Computed values

| Compound | Space group | System | Method | Remark | Result | experimental value |
|---|---|---|---|---|---|---|
| zinc-blende Si0.5Ge0.5 | - | - | GW (G0W0 from PBE) | - | calculated band gap 1.02 eV | Si0.5Ge0.5 (alloy, amorphous): optical gap = 1.43 eV (film, hydrogenated a-Si,Ge:H, about 50 at.% Ge, magnetron sputtered, Tauc plot) |
| ScCd2VO6 | Cmc2_1, No. 36 | - | PBE+U | - | magnetic moment 0.00 μB per atom | - |
| ordered In0.875Ga0.125 | Cmmm, No. 65 | +1.5% uniaxial strain along [100] | PBEsol | - | density of states within about 0.2 eV of the Fermi level 0.461 states/eV per atom | - |
| LaSb2FeO6 | R3, No. 146 | - | PET-OMat-S (machine-learned potential) | doubtful: it relaxed to a cell whose proportions differ from the given one's by over 8% | lowest optical phonon at the zone centre (negative if imaginary) 41.27 cm⁻¹ | - |
| CrNbN2 | P4/mmm | no spin | PBEsol | - | lattice constant a 2.996 Å; lattice constant c 4.198 Å; density 7.619 g/cm³; mean distance to the nearest neighbour 2.099 Å | - |
| W3Mn | Pm-3n, No. 223 | - | PBEsol | doubtful | formation energy 0.09 eV per atom | - |
| zinc-blende GaAs | F-43m | - | PBE | - | Poisson's ratio (Hill average) 0.228; Vickers hardness (empirical estimate) 6.128 GPa; longitudinal speed of sound in a polycrystal 4.769 km/s; transverse speed of sound in a polycrystal 2.832 km/s; elastic Debye temperature 324.9 K | Poisson's ratio = 0.24, Knoop hardness = 7.5 GPa (sphalerite, single crystal, 25 g load, varies with orientation), longitudinal speed of sound = 5.09 km/s (298 K), transverse speed of sound = 3.35 km/s (300 K), Debye temperature = 360 K (300 K) |
| cubic gallium phosphide | - | +1.5% shear strain between [110] and [001] | LDA | - | hole mass (harmonic mean over directions) 0.212 m_e | unstrained GaP (cubic, F-43m): hole mass = 0.6 m_e |
| AlPS2Te2 | C2, No. 5 | +3% biaxial strain in the (001) plane | PBE+D3 | - | energy relative to the unstrained cell 1.494 meV/atom; mean in-plane stress, positive in tension 0.278 GPa | - |
| In4TeSeS2 | R3m | +1.12% shear strain between [1-100] and [0001] | LDA | - | energy relative to the unstrained cell 0.126 meV/atom; shear stress 0.126 GPa | - |
| V3GeO8 | C2 | - | r2SCAN | - | largest spin moment on one atom 1.280 μB | - |
| TlSe-type InTlTe2 | I4/mcm | - | PBEsol | - | bulk modulus 27 GPa | bulk modulus = 19.4 GPa (tetragonal TlSe-type (B37), powder, high-pressure synchrotron XRD) |
| LiCu2 | P6/mmm, No. 191 | - | LDA | - | volume 11.8 Å³ per atom | - |
| Lu2AsPO8 | I-4m2, No. 119 | - | SevenNet-0+D3(BJ) (machine-learned potential) | - | elastic constant C44 65.11 GPa | - |
| CrMn3O8 | C2/m, No. 12 | - | PBE | - | calculated band gap 0.00 eV | - |
| In6Ga6TeS2Se9 | P31m | - | LDA | - | calculated band gap 0.40 eV | - |
| zinc-blende boron nitride | - | - | PET-OMat-S (machine-learned potential) | without LO-TO splitting | highest zone-center phonon 1009 cm⁻¹ | highest zone-centre phonon = 1056 cm⁻¹ (zinc blende (cubic), Raman scattering) |
| Pt2Si | I4/mmm | +2.4% biaxial strain in the (110) plane | PBEsol | without LO-TO splitting | highest zone-center phonon 326 cm⁻¹ | - |
| scandium aluminate | R3, No. 146 | R3 order with 62% unlike pairs | PBEsol | - | formation energy -3.30 eV per atom | - |
| Li2CuSb | F-43m, No. 216 | +1% biaxial strain in the (001) plane | revPBE | - | lowest optical phonon at the zone centre (negative if imaginary) 110.5 cm⁻¹ | - |
| hexagonal diamond silicon | - | - | SCC-DFTB (tight binding) | - | bulk modulus 98 GPa | Si (Fd-3m): bulk modulus = 98.8 GPa (300 K) |
| CrCoTe2 | P-3m1 | - | PBEsol | - | density 7.974 g/cm³; mean distance to the nearest neighbour 2.662 Å; lattice constant a 4.051 Å; lattice constant c 5.364 Å; mean distance from the Co site to its 8 nearest neighbours 2.662 Å | - |
| ordered Sc0.5Al0.5N | P-3m1, No. 164 | - | HSE06 | - | calculated band gap 1.31 eV | - |
| Mg2PbP2 | P-4m2, No. 115 | - | PBE | - | density of states within about 0.2 eV of the Fermi level 0.428 states/eV per atom; elastic constant C11 84.25 GPa; elastic constant C12 41.85 GPa; elastic constant C13 34.08 GPa; elastic constant C33 115.5 GPa; elastic constant C44 -2.10 GPa | - |
| ordered BaZr0.5Ti0.5O3 | Fm-3m, No. 225 | started as Fm-3m | WC | - | formation energy -3.45 eV per atom | - |
| ordered Sc0.8In0.2N | I4/m, No. 87 | +1% biaxial strain in the (001) plane | r2SCAN | - | volume 11.9 Å³ per atom | - |
| NbV3O8 | Cmmm, No. 65 | - | PBEsol | - | magnetic moment 0.33 μB per atom | - |
| ordered In0.5Sc0.5N | P-4m2, No. 115 | +0.5% biaxial strain in the (001) plane | revPBE | - | calculated smallest direct gap 2.062 eV | - |
| Ta3Mo | P4/mmm, No. 123 | -1.5% biaxial strain in the (001) plane | LDA | - | density of states within about 0.2 eV of the Fermi level 1.065 states/eV per atom; energy relative to the unstrained cell 8.283 meV/atom; mean in-plane stress, positive in tension -5.398 GPa | - |
| PbSnO2 | P4mm, No. 99 | -2% uniaxial strain along [001] | PBE+D3(BJ) | - | mean transverse strain 0.250 % | - |
| MgO | R-3m | +0.5% biaxial strain in the (0001) plane | PBEsol | - | energy relative to the unstrained cell 0.481 meV/atom; mean in-plane stress, positive in tension 1.968 GPa | - |
| TaNb2AsO10 | Pm, No. 6 | at 12 GPa | r2SCAN | - | calculated band gap 0.86 eV | - |